Simulation summary

crystal  space group  system  functional  remark  result  measured
ordered Ga0.75Al0.25P  Amm2  +1.5% (001) biaxial strain  DFT (PBEsol)  -  average volume per atom 20.5 Å^3/atom  -
Ta2O5  Cmmm  +2% (100) biaxial strain  DFT (PBEsol)  -  maximum first-shell Ta–neighbour separation r_max 2.235 angstrom; perpendicular strain ε⊥ along the (100) normal -1.371 %  -
K2PbO3  Cmcm  -  DFT (PBEsol)  -  electron effective mass 0.45 m_e  -
Mo2CoNiSi8  P2/m  -  DFT (PBE)  -  average volume per atom 14.4 Å^3/atom  -
BaFCl  P4/nmm  on the lattice of SrFCl  DFT (PBEsol)  -  softest optical mode frequency at q = 0 (negative if unstable) 84.98 cm-1  -
tetragonal ZrO2  -  -  DFT-LDA  doubtful: it includes the strain energy of another functional's geometry  formation enthalpy -3.82 eV atom⁻¹  ZrO2 (P21/c): formation enthalpy -1101 kJ/mol (at 298.15 K)
CoCu  C2/m  R-3m-type ordering  DFT (PBE)  -  density ρ 8.878 g/cm³; average nearest-neighbor distance 2.498 angstrom  -
InB5N6  Cm  -  PET-MAD-S 1.6 (machine-learned potential)  -  bulk modulus 248 GPa  -
NaSr2SiCl  P4mm  -  PET-MAD-S 1.6 (machine-learned potential)  without LO-TO splitting  maximum zone-center phonon frequency (no LO-TO splitting) 259 cm-1  -
IrCo3  Cmmm  -  DFT-LDA  -  DOS within ~0.2 eV of EF 1.460 states/eV per atom; Fermi-surface average of vF 2.882 10⁵ m/s; electron spin polarization in an energy window around EF -30.91 %; maximum local spin moment 1.778 μB  -
w-BAs  -  +2.4% (0001) biaxial strain, out-of-plane dimension fixed  GFN1-xTB (tight binding)  -  calculated bandgap energy 2.27 eV  unstrained BAs (zincblende, F-43m): band gap 1.83 eV (single crystal, UV-Vis transmission)
wurtzite ZnSe  -  -  PBE+D3(BJ)  -  average volume per atom 23.3 Å^3/atom  volume 22.39 Å³/atom (diffraction)
Li4ZnCd3As4  P-43m  P = 4 GPa  PBE+D3  -  average volume per atom 18.4 Å^3/atom  -
Re2Si  I4/mmm  -  DFT (PBEsol)  -  DOS within ~0.2 eV of EF 0.406 states/eV per atom; Fermi-surface average of vF 6.515 10⁵ m/s; G_Hill 158.9 GPa; VRH Young's modulus 412.7 GPa; elastic stiffness constant C11 556.0 GPa; elastic stiffness constant C12 210.9 GPa  -
LiNbO3  P4mm  -  DFT (PBEsol)  -  average volume per atom 12.4 Å^3/atom  LiNbO3 (R3c): volume 10.63 Å³/atom (293 K, diffraction)
Ga2Al2N3Sb  Pm  -0.75% biaxial strain in the (001) plane  PET-MAD-S 1.6 (machine-learned potential)  -  average volume per atom 14.5 Å^3/atom  -
Bi2Se3  -  sheet, +1% biaxial strain in its plane  PET-MAD-S 1.6 (machine-learned potential)  -  softest optical mode frequency at q = 0 (negative if unstable) 33.96 cm-1  -
PbCdS2O6  Pm  +1.5% biaxial strain in the (001) plane, other dimensions held  DFT (PBEsol)  -  directional harmonic mean hole mass ⟨1/mh*⟩⁻¹ 1.528 m_e; elastic strain energy 1.509 meV atom⁻¹; average of the two in-plane principal stresses (tension taken as positive) 1.521 GPa  -
hcp Sc  P63/mmc  P = 4.5 GPa  r2SCAN meta-GGA  -  DOS within ~0.2 eV of EF 1.777 states/eV per atom; Fermi-surface average of vF 2.602 10⁵ m/s  -
Mn2FePd9  P4/mmm  -  WC  -  calculated bandgap energy 0.00 eV  -
ordered NiSi0.25Ge0.75  Pm  +1.5% uniaxial deformation along [100]  DFT (PBE)  -  DOS within ~0.2 eV of EF 0.291 states/eV per atom; elastic strain energy 1.366 meV atom⁻¹; uniaxial stress (+ tensile, − compressive) 1.940 GPa  -
rock-salt InN  -  +1.5% (001) biaxial strain, out-of-plane dimension fixed  SevenNet-0 (machine-learned potential)  -  softest optical mode frequency at q = 0 (negative if unstable) 194.4 cm-1  -
PbSrHfSnO6  Pmmm  P = 12 GPa  DFT (PBE)  -  electron effective mass 0.51 m_e  -
MgAlCH  P4/mmm  +0.75% uniaxial strain along [110]  DFT (PBEsol)  -  unit cell dimension a 3.027 angstrom; lattice parameter c 4.322 angstrom; density ρ 2.696 g/cm³; average nearest-neighbor distance 2.128 angstrom; shortest center-to-vertex distance in the Al coordination polyhedron 2.128 angstrom; maximum first-shell Al–neighbour separation r_max 2.161 angstrom  -
HfV3O8  C2/m  -  DFT (PBEsol)  -  average volume per atom 10.5 Å^3/atom  -
Mo3CrN4  C2/m  +1% uniaxial deformation along [0001]  HSE06 hybrid DFT  -  calculated bandgap energy 0.00 eV  -
Cd4Zn2S3Se3  P3m1  +3% shear deformation between [11-20] and [0001]  Stillinger-Weber (force field)  -  elastic strain energy 2.191 meV atom⁻¹; shear stress 0.962 GPa  -
Zn3MoN4  P21  -  r2SCAN meta-GGA  -  density ρ 5.802 g/cm³; average nearest-neighbor distance 1.879 angstrom; unit cell dimension a 5.610 angstrom; lattice parameter b 5.384 angstrom; lattice parameter c 6.599 angstrom; lattice angle β of the conventional cell 91.06 deg  -
Ga4PAs3  P3m1  at 4.5 GPa  PW91  -  calculated direct gap Eg,dir 0.748 eV  Ga4PAs3 (alloy, F-43m): band gap 1.72 eV (film, photoluminescence)
zinc-blende CdS  -  +0.75% (110) biaxial strain  DFT (PBEsol)  -  softest optical mode frequency at q = 0 (negative if unstable) 230.7 cm-1  -
In2AlPSb2  I-4m2  same cell size and shape as In2AlAsSb2  PET-MAD-S 1.6 (machine-learned potential)  -  elastic stiffness constant C44 32.52 GPa; ν_VRH 0.267; longitudinal wave velocity of the polycrystalline aggregate 4.019 km s⁻¹; transverse wave speed cT in a polycrystalline solid 2.265 km s⁻¹; Debye temperature from elastic constants 239.1 K  -
LiNbO3-type ZnGeO3  -  -  DFT (PBE)  -  average volume per atom 9.9 Å^3/atom  -